Calculated properties

| crystal | space group | case | theory | result | measured |
|---|---|---|---|---|---|
| tetragonal strontium titanate | I4/mcm | -1% strain applied along the [100] axis | DFT (r2SCAN) | softest optical mode frequency at q = 0 (negative if unstable) -101.1 cm⁻¹; ε_∞ (isotropic average) 5.646; static refractive index n(0) averaged over directions 2.376 | unstrained SrTiO3 (Pm-3m): refractive index 2.409 (single crystal, at 589 nm, Verneuil boule); unstrained SrTiO3 (cubic perovskite, Pm-3m): electronic permittivity 5.1 (single crystal, ellipsometry) |
| rhombohedral TiTa₄ | R-3m | - | DFT (LDA) | cell volume per atom 17.0 Å3/atom | - |
| PtPd2Cd | P4/mmm | - | rev-vdW-DF2 | incompressibility 164 GPa | - |
| rhombohedral ZnSb₂Se | R3m | - | r2SCAN+D3(BJ) | density ρ 5.629 g cm⁻³; mean nearest-neighbour (NN) spacing 2.622 Å; length of lattice vector a 4.064 Å; lattice constant c 23.99 Å; mean Se-site bond distance (CN = 3) 2.431 Å | - |